{"compound": "YPdP", "space_group": "#187", "method": "r2SCAN", "mean atomic volume [Å³ per atom]": 19}
{"compound": "C4H3N3", "space_group": "Pc", "system": "at 3 GPa", "method": "PET-OMat-S+D3(BJ) (machine-learned potential)", "mean atomic volume [Å³ per atom]": 9, "measured": "C4H3N3 (Pc) at ambient pressure: volume = 10.74 Å³/atom (158 K, diffraction)"}
{"compound": "Ti2GaN", "space_group": "P63/mmc", "method": "PBEsol", "mean atomic volume [Å³ per atom]": 13}
{"compound": "Ca2InBi5", "space_group": "#139", "method": "PBEsol", "mean atomic volume [Å³ per atom]": 29}
{"compound": "SrO2", "space_group": "#62", "system": "(010) in-plane biaxial strain of +1%", "method": "r2SCAN", "mean atomic volume [Å³ per atom]": 18, "measured": "unstrained SrO2 (I4/mmm): volume = 13.76 Å³/atom (diffraction)"}
{"compound": "Ti4Mo", "space_group": "I4/m", "system": "+1% uniaxial strain along [100]", "method": "r2SCAN", "mean atomic volume [Å³ per atom]": 17}
{"compound": "In4Ga2Te3Se3", "space_group": "P3m1", "system": "at 4 GPa", "method": "rev-vdW-DF2", "mean atomic volume [Å³ per atom]": 28}
{"compound": "IrBiS", "space_group": "#198", "method": "PBEsol", "mean atomic volume [Å³ per atom]": 19}
{"compound": "LiAlSe2", "space_group": "#25", "method": "HSE06", "mean atomic volume [Å³ per atom]": 23}
{"compound": "In5P2Bi2Sb", "space_group": "#5", "system": "(001) in-plane biaxial strain of -1.5%", "method": "PBEsol", "mean atomic volume [Å³ per atom]": 31}
{"compound": "Sr4Te3S", "space_group": "Pm-3m", "method": "PBEsol", "mean atomic volume [Å³ per atom]": 34}
{"compound": "CsUF6", "space_group": "#148", "method": "SOGGA", "mean atomic volume [Å³ per atom]": 19, "measured": "volume = 19.58 Å³/atom (diffraction)"}
{"compound": "TiHfN2", "space_group": "#166", "method": "PBEsol", "mean atomic volume [Å³ per atom]": 10}
{"compound": "As2Se3", "space_group": "#12", "system": "+1% [010] uniaxial strain", "method": "HSE06+D3", "mean atomic volume [Å³ per atom]": 24, "measured": "unstrained As2Se3 (C2/m): volume = 23.13 Å³/atom (diffraction)"}
{"compound": "Ta2NiMo6", "space_group": "#12", "method": "HSE12s", "mean atomic volume [Å³ per atom]": 15}
{"compound": "PbSnMgTe3", "space_group": "#15", "system": "C2-ordered, unlike-pair fraction 71%", "method": "r2SCAN", "mean atomic volume [Å³ per atom]": 31}
{"compound": "V6PdSn", "space_group": "#143", "method": "HSE06", "mean atomic volume [Å³ per atom]": 14}
{"compound": "Cr2TaNbC4", "space_group": "P2/m", "method": "r²SCAN+rVV10", "mean atomic volume [Å³ per atom]": 10}
{"compound": "Bi2Sb2Se3Te3", "space_group": "#6", "method": "PBEsol", "mean atomic volume [Å³ per atom]": 29}
{"compound": "Cu2ZnO4", "space_group": "#227", "method": "SevenNet-l3i5 (machine-learned potential)", "mean atomic volume [Å³ per atom]": 11}
{"compound": "RbFeO6I", "space_group": "#149", "method": "PBEsol", "remark": "doubtful: two programs disagree under PBEsol", "mean atomic volume [Å³ per atom]": 16}
{"compound": "ZnS", "space_group": "#156", "method": "PBEsol", "mean atomic volume [Å³ per atom]": 19, "measured": "volume = 19.78 Å³/atom (diffraction)"}
{"compound": "YLuBi", "space_group": "#129", "method": "r2SCAN", "mean atomic volume [Å³ per atom]": 29}
{"compound": "Ba3SSe2", "space_group": "#164", "system": "(11-20) in-plane biaxial strain of +2%", "method": "r2SCAN", "mean atomic volume [Å³ per atom]": 36}
{"compound": "NiRuCu3", "space_group": "#44", "method": "SevenNet-l3i5 (machine-learned potential)", "mean atomic volume [Å³ per atom]": 12}
{"compound": "Ta2Pt2GeSi", "space_group": "Pmc21", "method": "vdW-DF2", "mean atomic volume [Å³ per atom]": 17}
{"compound": "Sc2S3", "space_group": "#70", "system": "+1.6% [001] uniaxial strain", "method": "r2SCAN", "mean atomic volume [Å³ per atom]": 22}
{"compound": "inverse perovskite Sr3SnO", "method": "r2SCAN", "mean atomic volume [Å³ per atom]": 27}
{"compound": "Ti2CuAl2", "space_group": "#107", "system": "(001) in-plane biaxial strain of +2%", "method": "PET-MAD-S 1.6 (machine-learned potential)", "mean atomic volume [Å³ per atom]": 15}
{"compound": "LiAlC4N4", "space_group": "#215", "method": "PBEsol", "mean atomic volume [Å³ per atom]": 21}
{"compound": "Ir2Pt5Ge3Si5", "space_group": "#160", "method": "PBEsol", "mean atomic volume [Å³ per atom]": 17}
{"compound": "TaSe5", "space_group": "#63", "system": "(100) in-plane biaxial strain of -1%", "method": "r²SCAN+D3(BJ)", "mean atomic volume [Å³ per atom]": 24}